Calculated properties

Sr₂SbH in #129
functional: PET-MAD-S 1.6 (machine-learned potential)
elastic constant C44: 13.59 GPa
Poisson's ratio (Hill average): 0.245
longitudinal speed of sound in a polycrystal: 3.794 km/s
transverse speed of sound in a polycrystal: 2.206 km/s
elastic Debye temperature: 242.4 K

C15 NbCr₂, uniaxial strain ε = -1.6% along [001]
functional: HSE06
density of states within about 0.2 eV of the Fermi level: 0.572 states/eV per atom
energy relative to the unstrained cell: 0.757 meV/atom
uniaxial stress, positive in tension: -0.233 GPa

LuScIn₄S₈ in #12, (010) biaxial strain, ε = -1%
functional: SG4
density of states within about 0.4 eV of the Fermi level: 0.385 states/eV per atom

Ag₂In₂Sb in #164
functional: HSE06
volume: 25 Å³/atom

FeB in Cmcm, -1.2% biaxial strain in the (001) plane
functional: PBEsol
density of states within about 0.2 eV of the Fermi level: 0.811 states/eV per atom
mean Fermi velocity: 2.344 10⁵ m/s
spin polarisation near the Fermi level: -61.87 %
largest spin moment on one atom: 1.098 μB
energy relative to the unstrained cell: 2.379 meV/atom
mean in-plane stress, positive in tension: -3.774 GPa
measured: unstrained FeB (Pnma): ordered moment 1.1 μB (for Fe, 4 K, magnetisation)

scheelite-type barium molybdate in #88, (001) biaxial strain, ε = +0.75%
functional: r2SCAN
lowest optical phonon at the zone centre (negative if imaginary): 78.69 cm⁻¹
mean electronic relative permittivity: 3.364
long-wavelength refractive index (mean over directions): 1.834
birefringence (extraordinary less ordinary index): -0.007

Ba₂AuP in #225
functional: PBEsol
elastic constant C44: 21.84 GPa
Poisson's ratio (Hill average): 0.260
longitudinal speed of sound in a polycrystal: 3.286 km/s
transverse speed of sound in a polycrystal: 1.871 km/s
elastic Debye temperature: 201.0 K

Sr₂Fe₂OS₂Cl₂ in #139
functional: optB86b-vdW
density of states within about 0.2 eV of the Fermi level: 0.415 states/eV per atom
spin polarisation near the Fermi level: -73.26 %
largest spin moment on one atom: 3.462 μB

MnRu₂Bi in #225
functional: HISS
remark: without LO-TO splitting
top optical phonon: 227 cm-1

Hf₂Mo₃VC₆ in #156
functional: PET-OMAD-S (machine-learned potential)
lowest optical phonon at the zone centre (negative if imaginary): 73.10 cm⁻¹

HfIr₂Ga in #139, (001) biaxial strain, ε = -0.8%
functional: HSE03+SOC
computed band gap: 0.0 eV

Ba₄CuAuO₄Cl₂ in #12
functional: revTPSS
remark: doubtful: it includes the strain energy of another functional's geometry
energy of formation: -2.1 eV/atom

Mo₄W₃Al in #47
functional: PBEsol
volume: 15 Å³/atom

InB₄NAs₄ in #160, (101̄0) biaxial strain, ε = +2.4%
functional: PBEsol
lowest optical phonon at the zone centre (negative if imaginary): 64.34 cm⁻¹

Ba₄P₂O in #64
functional: r2SCAN
computed band gap: 1.3 eV

YSH in #194
functional: DD-RSH-CAM
computed smallest direct gap: 3.000 eV